Simulation summary

Ga4AuCa5 [P4/mmm] by r2SCAN => atomic volume 24.1 A^3/atom
C16H14Br2N2O2 [P21/c] by r2SCAN+rVV10 => atomic volume 10.3 A^3/atom
SrAuAl2 [Cmcm] by r2SCAN => atomic volume 23.0 A^3/atom
potassium silicide [I41/acd] by r2SCAN => atomic volume 30.1 A^3/atom [experiment: KSi (P-43n): volume = 31.40 Å³/atom (293 K, diffraction)]
La3N2Se [Cmcm] by r2SCAN => atomic volume 22.8 A^3/atom
ZnBaSi [C2/m] by r2SCAN => atomic volume 24.4 A^3/atom [experiment: ZnBaSi (P63/mmc): volume = 26.90 Å³/atom (diffraction)]
NiUGe [Pnma] by r2SCAN => atomic volume 17.9 A^3/atom
MgZr4Pd [P4/mmm] by r2SCAN => atomic volume 21.6 A^3/atom
ZnCa2SbP [P21/m] by r2SCAN+rVV10 => atomic volume 26.3 A^3/atom
C20H11N3 [P-1] by r2SCAN+rVV10 => atomic volume 9.7 A^3/atom
Hf2Ti4In3N3 [C2/c] by r2SCAN => atomic volume 15.1 A^3/atom
WKCs2F6 [R-3m] by r2SCAN+U => atomic volume 20.8 A^3/atom